Calculated properties

cubic SrF₂ (Fm3̄m), at 6 GPa
functional: PBEsol
G_Hill: 37.61 GPa
Hill Young's modulus EH: 100.3 GPa
elastic constant C11: 154.1 GPa
elastic constant C12: 73.05 GPa
elastic constant C44: 35.78 GPa
expt.: SrF2 (Fm-3m) at ambient pressure: Young's modulus = 90 GPa; SrF2 (fluorite, Fm-3m) at ambient pressure: shear modulus = 34.6 GPa (300 K, Hill average of single-crystal constants, ultrasonic pulse), C11 = 123.5 GPa (single crystal, 300 K, ultrasonic), C12 = 43.05 GPa (single crystal, 300 K, ultrasonic), C44 = 31.28 GPa (single crystal, 300 K, ultrasonic)